Within LAK, Zn3MgO4 in P3m1, No. 156 is found to have a calculated widest gap near the Fermi level of 1.889 eV and a calculated gap between filled and empty levels of 1.889 eV. In the lab, Zn3MgO4 (alloy, P63mc) shows a band gap of 3.83 eV (film, optical absorption).
hexagonal ferrous telluride(11-20) in P6_3/mmc, No. 194 (slab thickness = 8.0 Å) was studied in DFT-PBEsol, where its surface energy equals 1.0 J/m².
Al2Ti(010) in Cmmm, No. 65 (slab thickness = 6.0 Å) was studied in DFT-PBEsol, where its work function equals 4.3 eV.
The (11-20) surface of 2H-CuInO2 in P63/mmc (6.6 Å film) was studied in PBE+D4, where its calculated band gap equals 0.2 eV.